Simulation summary

compound; space group; system; observed; functional; remark; result
GeSb₂Te₄ (GST124); -; freestanding sheet, +4% uniaxial strain along a shortest lattice vector, other dimensions held; -; LDA; doubtful; valence band maximum below the vacuum level 4.93 eV
Pb2ZrHfO6; P4/mmm; -; -; SevenNet-l3i5 (machine-learned potential); -; formation energy per atom -2.46 eV per atom
FeCuBaYO₅; P4mm; -; a = 3.871, c = 7.663 Å (powder XRD); PBEsol; -; "cell length a 3.856 Å; c-axis lattice parameter 7.543 Å; mass density 6.303 g/cm3; mean NN distance 2.059 Å; minimum first-shell distance around O 1.839 Å; d_max from O to its first coordination shell 1.966 Å"
Bi₂SnSr; I4/mmm; +1.6% uniaxial strain along [110], other dimensions held; -; PBEsol; -; "DOS near E_F (about ±0.2 eV) 0.596 states/eV per atom; energy relative to the unstrained structure 1.451 meV per atom; axial stress under uniaxial loading (tensile positive) 1.041 GPa"
SnHfSr₂O₆; P4/mmm; at 6 GPa; -; HSE06@PBE; -; calculated direct gap E_g,dir 5.924 eV
β-gallium(II) sulfide; P6₃/mmc; -; smallest direct gap 3.05 eV (hexagonal); HSE06@PBE; -; calculated direct gap E_g,dir 2.555 eV
α-lead fluoride; -; +1.2% biaxial strain in the (001) plane; -; GLLB-SC; -; electron effective mass m* 0.82 m₀
Mn2ZnCuIn8; P422; -; -; PBE; -; "mass density 7.650 g/cm3; mean NN distance 2.803 Å; cell length a 6.741 Å; c-axis lattice parameter 5.528 Å; ⟨d⟩ from the Zn site to its 10 NNs 2.882 Å"
Fe5Rh4Cu; P4/m; -; -; PBE; -; magnetic moment 1.96 μ_B/atom
Te (tellurium); Pm3̄m; -; Te (P3121): bulk modulus 23 GPa (298 K, isothermal); PBE; -; bulk modulus B 50 GPa
Pb₂AsI; Amm2; -; -; rev-vdW-DF2; -; formation energy per atom -0.20 eV per atom
MnSbS₂Br; C2/m; spins alternating (001) planes; -; PBEsol; -; "mass density 4.912 g/cm3; mean NN distance 2.513 Å"
AlGaO₃; R3c; -; -; MACE-MPA-0 (machine-learned potential); -; formation energy per atom -2.58 eV per atom
LaYPt4Ga4; P4mm; +1% biaxial strain in the (001) plane; -; r²SCAN; -; volume per atom 19.0 A^3/atom
AlIn₃N₄; Cm; -1.5% biaxial strain in the (001) plane; -; TPSS; -; "energy relative to the unstrained structure 4.990 meV per atom; half-trace of the in-plane stress tensor (compression negative) -3.421 GPa"
marcasite-type iron diphosphide; Pnnm; +3% biaxial strain in the (001) plane; -; LDA; doubtful: the gap is so narrow that the bands may be inverted; electron effective mass m* 0.95 m₀
Ti₂Si₃C₃Sn₂; R3m; -; -; rVV10; doubtful: it includes the strain energy of another functional's geometry; formation energy per atom 0.37 eV per atom
Mo₂WN₃; P6₃/mmc; at 5 GPa; -; LAK; -; DOS near E_F (about ±0.4 eV) 0.439 states/eV per atom
rock salt zirconium nitride; Fm3̄m; -; -; rev-vdW-DF2; -; "DOS near E_F (about ±0.2 eV) 0.335 states/eV per atom; Fermi-surface average of v_F 10.14 10⁵ m/s"
CoCu; P-6m2; -2.4% biaxial strain in the (11-20) plane; -; PBEsol; -; out-of-plane strain normal to (112̄0) 2.526 %
B1 lanthanum monotelluride; -; -; volume 33.32 Å³/atom (diffraction); MS2; -; volume per atom 33.2 A^3/atom
HgCdSTe; P3m1; +1.6% biaxial strain in the (0001) plane; -; PBEsol; without LO-TO splitting; top zone-centre optical mode 254 cm-1
Ta₂O₅ (tantalum pentoxide); Pbam; -; Ta2O5 (phase not stated): electronic permittivity 4.8, refractive index 2.27 (at 488 nm); PBEsol; -; "lowest ω_opt(Γ) (< 0 if imaginary) 51.98 cm-1; mean electronic dielectric constant ε_∞ 3.994; n_∞ (orientational average) 1.999"
Pt₄YLaSi₄; Cmmm; +0.5% uniaxial strain along [100]; -; r²SCAN; -; volume per atom 18.2 A^3/atom
SnZrSr₂O₆; Fm3̄m; -; -; r2SCAN+SOC; -; volume per atom 13.8 A^3/atom
W₂SeTe₃; P3m1; +1.2% uniaxial strain along [11-20]; -; LDA; -; calculated direct gap E_g,dir 0.945 eV
Ba3Ti2SnO9; Cmmm; +2.25% shear strain between [010] and [100]; -; r²SCAN; -; "energy relative to the unstrained structure 2.114 meV per atom; shear component of the stress tensor 2.245 GPa"
PbHgF₆; P4/mmm; on the lattice of HgGeF6; -; r2SCAN+D3(BJ); -; calculated electronic band gap 0.00 eV
Pb₄SSeTe₂; Pm; -; -; rSCAN; -; calculated electronic band gap 0.79 eV
PdCoMo₂Si₂; R3̄m; -; -; PBE; doubtful: it includes the strain energy of another functional's geometry; formation energy per atom 0.33 eV per atom
AuAl3; Fm-3m; on the lattice of AuGa3; -; PBE; -; "mean NN distance 2.893 Å; ⟨d⟩ from the Al site to its 8 NNs 2.893 Å"
CoCaO₂; P4/mmm; +2% uniaxial strain along [100], other dimensions held; -; PBE; -; "DOS near E_F (about ±0.2 eV) 0.766 states/eV per atom; Fermi-surface average of v_F 2.701 10⁵ m/s; spin polarization near the Fermi level -76.41 %; maximum local spin moment 1.818 μB; energy relative to the unstrained structure 3.160 meV per atom; axial stress under uniaxial loading (tensile positive) 4.281 GPa"